Calculations on lanthanum praseodymium zinc silicide (LaPrZn6Si4) (P6/mmm) (+1.2% biaxial strain in the (0001) plane) with DFT-PBEsol yield an average volume per atom of 17.5 A^3/atom. Calculations on magnesium lithium phosphide (MgLiP) (Pnma) with DFT-PBE yield a K0 of 58 GPa. With PET-OMat-S+D3(BJ) (machine-learned potential), we obtain for W3MoSe8 (P-6m2) (+1% biaxial strain in the (0001) plane) an energy relative to the unstrained structure of 2.653 meV/atom and a mean in-plane stress σ∥ (positive = tensile) of 2.114 GPa. With r2SCAN+rVV10, we obtain for WReSTe3 (P3m1) an average volume per atom of 23.9 A^3/atom. Calculations on tin lead silicide (Sn2PbSi) (Pmm2) with DFT-PBE yield a formation energy per atom of 0.24 eV per atom. With DFT-PBEsol, we obtain for TiSiC2 (R3m) a formation energy per atom of -0.09 eV per atom. Calculations on cadmium mercury cobalt oxide (CdHgCo4O8) (F-43m) with CHGNet 0.3.0 (machine-learned potential) (remark: without LO-TO splitting) yield a maximum zone-center phonon frequency (no LO-TO splitting) of 544 cm⁻¹. With DFT-PBEsol, we obtain for aluminum indium gallium antimonide (Al2InGa3Sb6) (P31m) (-1.2% biaxial strain in the (0001) plane) an energy relative to the unstrained structure of 3.181 meV/atom and a mean in-plane stress σ∥ (positive = tensile) of -1.371 GPa. Calculations on ordered GaP0.5As0.5 (F-43m) with DFT-r2SCAN yield a calculated VBM–CBM gap of 1.47 eV. In the lab, GaP0.5As0.5 (alloy, F-43m) shows a band gap of 2.0 eV (300 K). Calculations on TiAsCl (P3m1) (+3% biaxial strain in the (0001) plane, other dimensions held) with PBE+D3(BJ) yield a mean distance to the closest neighbouring atom of 2.523 Å, a distance from chlorine to the closest atom in its first coordination shell of 2.589 Å and a d_max from Cl to its first coordination shell of 2.589 Å. Calculations on L12 ScAl3 with DFT-PBEsol yield an a of 4.074 Å, a crystal density of 3.093 g/cm^3 and a mean distance to the closest neighbouring atom of 2.880 Å. Measurements on it find a = 4.103 Å (L12 ordered cubic, 300 K) and a density of 3.032 g/cm³ (X-ray density). Calculations on intermetallic LaPt4In (F-43m) (+0.5% biaxial strain in the (001) plane) with MACE-MPA-0 (machine-learned potential) yield an average volume per atom of 19.4 A^3/atom.